Task: estimate the r2SCAN meta-GGA result for Na3CuBr4 (P-43m).
Answer: formation energy -1.43 eV/atom

Q: What does DFT (PBE) give for NaGaOS (P3m1)?
A: The formation energy is -0.94 eV/atom.

Q: What does PBE+U give for Gd2 Ge3 N4 O3 (P-42_1m, tetragonal)?
A: The formation energy is -1.63 eV/atom.

Task: estimate the r2SCAN meta-GGA result for Nb1 Se1 Te1 (P3m1, trigonal) (remark: doubtful: it includes the strain energy of another functional's geometry).
Answer: formation energy -0.72 eV/atom

Task: estimate the DFT (PBEsol) result for Ba2 O6 Pb1 Sn1 (P4/mmm, tetragonal).
Answer: formation energy -2.02 eV/atom

Q: What does MACE-MPA-0 (machine-learned potential) give for C1 Ge2 Si2 Sn1 (Imm2, orthorhombic) (remark: doubtful: it relaxed to a cell whose proportions differ from the given one's by over 8%)?
A: The formation energy is 0.28 eV/atom.

Q: What does DFT (PBE) give for Co2 Pt1 Ru1 Si8 (Pmm2, orthorhombic)?
A: The formation energy is -0.41 eV/atom.

Task: estimate the DFT (PBEsol) result for B1 Co4 Lu1 (P6/mmm, hexagonal).
Answer: formation energy -0.34 eV/atom

Q: What does DFT-LDA give for C1 Hf2 N1 (C2/m, monoclinic) (C2/m order) (remark: doubtful: it includes the strain energy of another functional's geometry)?
A: The formation energy is -1.64 eV/atom.

Task: estimate the PBE+U result for Cr2 Cs1 F9 Rb2 (P6_3/mmc, hexagonal).
Answer: formation energy -3.09 eV/atom

Task: estimate the PBE+U result for K1 Mn2 Nb3 O10 (P4/mmm, tetragonal).
Answer: formation energy -2.57 eV/atom

When GeO2 (amorphous) is measured, the formation enthalpy is -128.4 kcal/mol (298 K).
Task: estimate the DFT (PBE) result for beta-quartz GeO2 (P6222).
Answer: formation energy -1.50 eV/atom

Task: estimate the DFT (PBEsol) result for half-Heusler MgNiBi.
Answer: formation energy -0.24 eV/atom

Task: estimate the DFT (PBE) result for Co2 Cu2 Si1 (Ccc2, orthorhombic).
Answer: formation energy 0.04 eV/atom

Q: What does DFT (PBEsol) give for C8 Ta4 W3 Zr1 (R3m, rhombohedral)?
A: The formation energy is -0.38 eV/atom.

Task: estimate the DFT (PBE) result for Ge1 Sc2 Se2 Te2 (Imm2, orthorhombic) (remark: doubtful: it includes the strain energy of another functional's geometry).
Answer: formation energy -0.97 eV/atom

Experiment gives VAl3 (I4/mmm) a formation enthalpy of -0.288 eV per atom (at 298 K, by calorimetry).
Task: estimate the DFT (PBEsol) result for D022 VAl3 (I4/mmm, tetragonal).
Answer: formation energy -0.28 eV/atom

Task: estimate the DFT (PBE) result for Al2 Ir1 Rh1 (P4/mmm, tetragonal).
Answer: formation energy -1.00 eV/atom

Experimentally, TiCo2Sn (Fm-3m) has a formation enthalpy of -154 kJ/mol (powder, 298 K, high-temperature direct synthesis calorimetry).
Task: estimate the DFT (PBEsol) result for Heusler TiCo2Sn (Fm-3m).
Answer: formation energy -0.43 eV/atom

Q: What does DFT (PBE) give for Dy3Fe2Si3 (Cmcm)?
A: The formation energy is -0.66 eV/atom.

Task: estimate the MACE-MPA-0 (machine-learned potential) result for CdSc2S4 (Aem2).
Answer: formation energy -1.33 eV/atom

Q: What does PET-OMAD-S (machine-learned potential) give for ordered Ba0.5Sr0.5HfS3 (P-6m2, hexagonal)?
A: The formation energy is -1.78 eV/atom.

Q: What does PBE+D3(BJ) give for ordered GaTe0.5Se0.5 (P-3m1, trigonal)?
A: The formation energy is -0.41 eV/atom.

Task: estimate the PBE+D4 result for ordered InAs0.5Sb0.5 (P-4m2, tetragonal).
Answer: formation energy -0.10 eV/atom